According to DFT-PBEsol, PbGe3Sn2S2Se4 in Amm2 has a frequency of the highest optical mode at Γ in the computed cell of 248.0 cm⁻¹ and a reciprocal of the direction-averaged inverse hole effective mass of 0.114 m₀.

According to hybrid DFT (HSE06), AgO3V in R-3, #148 has a frequency of the highest optical mode at Γ in the computed cell of 848.4 cm⁻¹.

At the DFT-PBEsol level, Ag2GeHgS2Te2 in C2, #5 shows a frequency of the highest optical mode at Γ in the computed cell of 345.6 cm⁻¹ and an alloy formation enthalpy from the I-42m parent compounds Ag2HgGeS4 and Ag2HgGeTe4 of 10.69 meV/atom.

At the DFT (r2SCAN) level, Al2B2BaO7 in R32, #155 shows a frequency of the highest optical mode at Γ in the computed cell of 1294 cm⁻¹.

At the DFT (r2SCAN) level, Si2CGe in Fmm2 (remark: doubtful: differences from other cells or methods may come from unequal k-meshes, smearings or other settings) shows a frequency of the highest optical mode at Γ in the computed cell of 691.7 cm⁻¹.

At the DFT (r2SCAN) level, B2 NiAl in Pm-3m shows a frequency of the highest optical mode at Γ in the computed cell of 366.0 cm⁻¹, an isotropic Poisson ratio (VRH) of 0.291, an isotropic aggregate VP of 6.943 km s⁻¹, a transverse wave speed cT in a polycrystalline solid of 3.768 km s⁻¹ and a Debye temperature derived from elastic moduli of 551.2 K. When it is measured, the Poisson's ratio is 0.318 (ultrasonic pulse-echo).

According to HSE06+D3(BJ), In2S5SeY2 in Cm, #8 has a frequency of the highest optical mode at Γ in the computed cell of 384.2 cm⁻¹ and an alloy formation enthalpy from the P3m1 parent compounds YInSe3 and YInS3 of 16.18 meV/atom.

According to PET-OMAD-S (machine-learned potential), BiMg4Sb3Sr2 in Amm2, #38 has a frequency of the highest optical mode at Γ in the computed cell of 297.4 cm⁻¹.

According to PET-OMat-S (machine-learned potential), LaYIn2S6 in Pmn21 has a frequency of the highest optical mode at Γ in the computed cell of 307.2 cm⁻¹.

According to MACE-MPA-0 (machine-learned potential), GePSbZn in Cm, #8 has a frequency of the highest optical mode at Γ in the computed cell of 335.6 cm⁻¹.

At the DFT (r2SCAN) level, Cd4O3Te in P-43m, #215 shows a frequency of the highest optical mode at Γ in the computed cell of 384.2 cm⁻¹ and an alloy formation enthalpy from the F-43m parent compounds CdTe and CdO of 156.1 meV/atom.

At the HSEsol+SOC level, Ga2O6SbSc in Pcc2, #27 shows a frequency of the highest optical mode at Γ in the computed cell of 762.3 cm⁻¹.

At the SevenNet-l3i5+D3(BJ) (machine-learned potential) level, Bi4S4Br2ICl in Fmm2 (remark: doubtful: it relaxed to a cell whose proportions differ from the given one's by over 8%) shows a frequency of the highest optical mode at Γ in the computed cell of 268.1 cm⁻¹ and an alloy formation enthalpy from the Pmm2 parent compounds Bi2S2BrI and Bi2S2BrCl of 6.315 meV/atom.

At the DFT (r2SCAN) level, Br6MnPt in R-3, #148 shows a frequency of the highest optical mode at Γ in the computed cell of 218.8 cm⁻¹.

At the r2SCAN+D3(BJ) level, AsI2PTe2 in Pm, #6 shows a frequency of the highest optical mode at Γ in the computed cell of 279.8 cm⁻¹ and an alloy formation enthalpy from the P3m1 parent compounds TeAsI and TePI of -0.384 meV/atom.

At the DFT-PBEsol level, O4SnTi in I-4m2, #119 shows a frequency of the highest optical mode at Γ in the computed cell of 787.3 cm⁻¹ and an alloy formation enthalpy from the I41/amd parent compounds TiO2 and SnO2 of 39.84 meV/atom.

According to PET-OMat-S (machine-learned potential), FeO4Ta in I-4m2, #119 (-1.2% biaxial strain in the (001) plane) has a frequency of the highest optical mode at Γ in the computed cell of 918.7 cm⁻¹, a ΔE vs. the undeformed cell of 3.171 meV/atom and a ⟨σ∥⟩ (tension positive) of -3.389 GPa.

At the MACE-MPA-0 (machine-learned potential) level, cubic CrN shows a frequency of the highest optical mode at Γ in the computed cell of 369.1 cm⁻¹.

According to DFT (r2SCAN), Li3Sc3Ag3Al2Ga in Imm2 has a frequency of the highest optical mode at Γ in the computed cell of 397.9 cm⁻¹ and an alloy formation enthalpy from the F-43m parent compounds LiScAgAl and LiScAgGa of -0.018 meV/atom.

At the DFT (r2SCAN) level, NiO3Zr in R-3, #148 shows a frequency of the highest optical mode at Γ in the computed cell of 660.5 cm⁻¹ and a highest spin magnetic moment among all atomic sites of 1.687 Bohr magnetons.

According to DFT (r2SCAN), rhombohedral BaTiO3 in R3m has a frequency of the highest optical mode at Γ in the computed cell of 774.7 cm⁻¹.

At the DFT (LDA) level, IInSe in C2/m, #12 shows a frequency of the highest optical mode at Γ in the computed cell of 219.7 cm⁻¹.

According to hybrid DFT (HSE06), kesterite Ag2S4SnZn has a frequency of the highest optical mode at Γ in the computed cell of 346.4 cm⁻¹.

According to hybrid DFT (HSE06), Cs2Ag2HfSeS3 in P1 has a frequency of the highest optical mode at Γ in the computed cell of 366.6 cm⁻¹ and an alloy formation enthalpy from the C222 parent compounds Cs2Ag2HfSe4 and Cs2Ag2HfS4 of 0.507 meV/atom.